{"compound": "NdNi4Sc", "space_group": "#216", "method": "PBEsol, quasi-harmonic to first order", "α_L (directional mean, 300 K, PBEsol) [10⁻⁶/K]": 12.7, "average linear thermal expansion coefficient from 300 to 1000 K calculated with PBEsol [10⁻⁶/K]": 13.4, "mode-averaged Grüneisen parameter at room temperature calculated with the PBEsol functional": 1.86, "PBEsol thermal pressure coefficient at room temperature [MPa/K]": 5.13}
{"compound": "Na2PbS2", "space_group": "#164", "method": "r2SCAN, with polar phonons by Feynman's polaron", "Fröhlich polaron mass for electrons [m₀]": 0.538, "Fröhlich polaron mass for holes [m₀]": 2.441}
{"compound": "Pb7O(BO3)(CO3)3(OH)3", "space_group": "#186", "method": "r2SCAN+rVV10", "atomic volume [Å³/atom]": 13.6, "observed": "volume = 14.21 Å³/atom (298 K, diffraction)"}
{"compound": "BaTaN2", "space_group": "P4/nmm", "method": "r2SCAN+rVV10", "magnetic moment [μ_B/atom]": 0.00}